First-principles data

Task: estimate the PBE result for CsCl-type RhAl.
Answer: D(E) averaged from about 0.2 eV below to about 0.2 eV above E_F 0.272 states/eV per atom

Task: estimate the PBEsol result for rock-salt TlBr (+2.4% uniaxial strain parallel to [001]).
Answer: mean atomic volume 35.9 A^3/atom
Experimentally, unstrained TlBr (Pm-3m) has a volume of 31.52 Å³/atom (diffraction).

Q: What does PBE give for ZrTaPdZn in P4mm?
A: The theoretical VBM–CBM gap is 0.00 eV.

Task: estimate the LDA result for a sheet of GeIn2Te4 (-1.5% biaxial strain in its plane).
Answer: vacuum work function 5.33 eV

Task: estimate the r²SCAN result for Pb2FeNbO6 in P4/mmm.
Answer: D(E) averaged from about 0.2 eV below to about 0.2 eV above E_F 0.117 states/eV per atom, spin polarization near E_F -61.93 % and maximum spin magnetic moment on a single atom 4.073 μ_B
In the lab, PbFe0.5Nb0.5O3 (alloy, rhombohedral perovskite, R3) shows an ordered moment of 0.8 μB (polycrystal, for Fe, 77 K, neutron diffraction).

Task: estimate the BLYP result for a freestanding sheet of WAsBr.
Answer: theoretical VBM–CBM gap 0.67 eV

Task: estimate the LAK result for Mn2SnTiO6 in R3 (remark: doubtful: it includes the strain energy of another functional's geometry).
Answer: formation enthalpy -2.41 eV/atom

Q: What does PBE give for zinc-blende ZnTe (+0.8% uniaxial strain parallel to [001])?
A: The density ρ is 5.416 g/cm3, the avg. NN distance r_NN is 2.678 Å, the minimum first-shell distance around Te is 2.678 Å, the maximum first-shell bond length around tellurium is 2.678 Å and the average transverse strain is -0.269 %.
In experiments on unstrained ZnTe (sphalerite type, F-43m), the density is 5.641 g/cm³ (298 K, X-ray diffraction).

Q: What does r²SCAN give for LiOH in R3m (uniaxial strain ∥ [0001]: -4.5%, transverse dimensions constant) (remark: without LO-TO splitting)?
A: The top zone-centre optical mode is 3723 cm-1.
As measured, unstrained LiOH (P4/nmm) has a highest zone-centre phonon of 3678 cm⁻¹ (powder, infrared absorption).

Task: estimate the PET-OMat-S (machine-learned potential) result for Ni2HgSi in P4/mmm (16 GPa).
Answer: softest optical mode frequency at q = 0 (negative if unstable) 92.12 cm-1

Q: What does rigid-ion Morse (force field) give for Li2SiO3 in Cmc21?
A: The mean atomic volume is 10.0 A^3/atom.
As measured, Li2SiO3 (Cmc21) has a volume of 9.84 Å³/atom (diffraction).

Task: estimate the PET-MAD-S 1.6 (machine-learned potential) result for Pb2ZrNbO6 in Fm-3m (biaxial ε_∥ = +1.6%, (001) plane).
Answer: energy relative to the unstrained structure 7.838 meV atom⁻¹ and avg. in-plane stress (+ = tension) 5.476 GPa